HSE06 predicts that Ta$_{4}$Au (No. 69) (-3% biaxial (010) strain at constant perpendicular cell length) has a theoretical E$_{g}$ of 0.00 eV.
HSE06 gives K$_{2}$TeBr$_{4}$I$_{2}$ (No. 87) a theoretical E$_{g}$ of 2.48 eV.
HSE06 predicts that InGaO$_{3}$ (No. 161) (ε$_{biax}$ = +0.75% in the (0001) plane) has a theoretical E$_{g}$ of 3.33 eV. Experimentally, unstrained InGaO3 (β-Ga2O3 type, C2/m) has a band gap of 3.3 eV (approximate).
GW (G0W0 from HSE06) gives InGaSTe$_{2}$ (No. 9) a theoretical E$_{g}$ of 2.54 eV.
TPSSh predicts that Mg2Pb2S3Se (R3m) has a theoretical E$_{g}$ of 1.88 eV.
LAK predicts that AgAlTe2 (P-4m2) has a theoretical E$_{g}$ of 1.04 eV. Measurements on AgAlTe2 (chalcopyrite, I-42d) find a band gap of 2.27 eV (direct).
HSE06 predicts that SrZn$_{2}$P (No. 119) has a theoretical E$_{g}$ of 0.00 eV.
vdW-DF3-opt2 predicts that PbSi$_{3}$CGe$_{3}$ (No. 25) (ε$_{biax}$ = +1.2% in the (100) plane) has a theoretical E$_{g}$ of 0.00 eV.
r²SCAN gives HfPtPdZn (No. 119) a theoretical E$_{g}$ of 0.00 eV.
N12-SX predicts that In$_{4}$GaP$_{4}$Sb (No. 44) (1.5 GPa) has a theoretical E$_{g}$ of 1.08 eV.
HSE06 gives YRuCu (No. 74) a theoretical E$_{g}$ of 0.00 eV.
TPSS predicts that Pb3MgS2Se2 (R-3m) (on the lattice of Pb3CdS2Se2) has a theoretical E$_{g}$ of 0.46 eV.
LDA gives PbSn$_{2}$SSe$_{2}$ (No. 164) a theoretical E$_{g}$ of 0.00 eV.
rSCAN gives Sr2Nb2O7 (C2/m) a theoretical E$_{g}$ of 4.49 eV. In the lab, Sr2Nb2O7 (phase not stated) shows a band gap of 3.9 eV (indirect, with tail to 3.4 eV, photoelectrolysis quantum efficiency).
MVS predicts that Cd$_{2}$ZnSe$_{3}$ (No. 9) has a theoretical E$_{g}$ of 2.07 eV. Experiment gives Cd2ZnSe3 (alloy, P63mc) a band gap of 1.99 eV (295 K, photoluminescence).
HSE06 predicts that TaIrSi (F-43m) (-1.5% biaxial strain in the (001) plane) has a theoretical E$_{g}$ of 1.14 eV.
HSE06 predicts that AlVO$_{4}$ (No. 13) has a theoretical E$_{g}$ of 2.82 eV.
HSE12s predicts that Pt$_{2}$CuGa (No. 139) has a theoretical E$_{g}$ of 0.00 eV.
DD-r2SCANH gives rock-salt BaO (No. 225) a theoretical E$_{g}$ of 4.18 eV. As measured, it has a band gap of 4.2 eV (single crystal).
PBEsol gives AlBAsSb (No. 25) (+1% biaxial (001) strain at constant perpendicular cell length) a theoretical E$_{g}$ of 0.00 eV.
AM05 gives ordered AlAs$_{0.8}$Sb$_{0.2}$ (No. 119) a theoretical E$_{g}$ of 1.11 eV.
r2SCAN+rVV10 predicts that V$_{5}$Mo (No. 12) has a theoretical E$_{g}$ of 0.00 eV.
HSE06 predicts that Mg$_{3}$CdIn$_{2}$Bi$_{2}$ (No. 69) has a theoretical E$_{g}$ of 0.00 eV.
HSE12s gives AuAs (No. 164) (at the lattice parameters of PtAs) a theoretical E$_{g}$ of 0.00 eV.